First-principles data

Sn2GeSiO8 [P3]; SevenNet-l3i5 (machine-learned potential); cell volume per atom: 21 Å³ per atom
AuCuSnBi [P3m1]; DFT (PBEsol); cell volume per atom: 22 Å³ per atom
SnSi2C3 [I-4m2], -1.2% isotropic strain within the (001) plane; DFT-LDA; cell volume per atom: 11 Å³ per atom
Ru3Cu2NiAl6 [Cmmm]; DFT (PBEsol); cell volume per atom: 13 Å³ per atom
InS [P63mc]; DFT (PBE); cell volume per atom: 29 Å³ per atom [measured: InS (Pnnm): volume 23.29 Å³/atom (diffraction)]
boron carbide (B13C2), -0.75% isotropic strain within the (10-10) plane; r2SCAN meta-GGA; cell volume per atom: 7 Å³ per atom
Cd3ZnS4 [Pm], +0.5% biaxial strain in the (001) plane; DFT (PBEsol); cell volume per atom: 23 Å³ per atom
NbN [Fm-3m]; DFT-LDA; cell volume per atom: 10 Å³ per atom [measured: volume 10.57 Å³/atom (diffraction)]
Pt3NiAl4 [R3], uniaxially strained by +1.5% along [11-20]; PET-OMat-S (machine-learned potential); cell volume per atom: 14 Å³ per atom
MgCd2ZnO4 [Pm]; r2SCAN meta-GGA; cell volume per atom: 14 Å³ per atom
zinc-blende SiGe; rev-vdW-DF2; cell volume per atom: 22 Å³ per atom
Pb2HfNbO6 [P4/mmm], +2.25% isotropic strain within the (100) plane; CHGNet 0.3.0 (machine-learned potential); cell volume per atom: 15 Å³ per atom
Ge3Si [R-3m]; GFN1-xTB (tight binding); cell volume per atom: 24 Å³ per atom
CrAu4 [I4/m], uniaxially strained by +0.5% along [100]; MACE-MPA-0 (machine-learned potential); cell volume per atom: 18 Å³ per atom
t-zirconia, +1.5% isotropic strain within the (001) plane; PET-MAD-S 1.6 (machine-learned potential); cell volume per atom: 12 Å³ per atom [measured: unstrained ZrO2 (P42/nmc): volume 11.13 Å³/atom (diffraction)]
copper gallium oxide [R3m]; PET-OMAD-S (machine-learned potential); cell volume per atom: 12 Å³ per atom [measured: CuGaO2 (R-3m): volume 11.32 Å³/atom (diffraction)]
Si6Ge5C [Cm]; SevenNet-0 (machine-learned potential); cell volume per atom: 19 Å³ per atom
K2PbSnF6 [P4/mmm]; PET-MAD-S 1.6 (machine-learned potential); cell volume per atom: 21 Å³ per atom
chalcopyrite copper indium diselenide; DFT (PBEsol); cell volume per atom: 24 Å³ per atom [measured: volume 24.29 Å³/atom (diffraction)]
Hf3Ni2Si3 [Cmcm], +0.8% isotropic strain within the (010) plane; r2SCAN meta-GGA; cell volume per atom: 15 Å³ per atom [measured: unstrained Hf3Ni2Si3 (Cmcm): volume 15.35 Å³/atom (diffraction)]
AlYLu2O6 [R32]; DFT (PBEsol); cell volume per atom: 13 Å³ per atom
PtNiGe2 [Pmc2_1], uniaxially strained by +1.2% along [010]; DFT (PBEsol); cell volume per atom: 15 Å³ per atom
InAlAsSb [R3m]; DFT (PBE); cell volume per atom: 30 Å³ per atom
Ti4AlN5 [C2/m]; MACE-MPA-0 (machine-learned potential); cell volume per atom: 9 Å³ per atom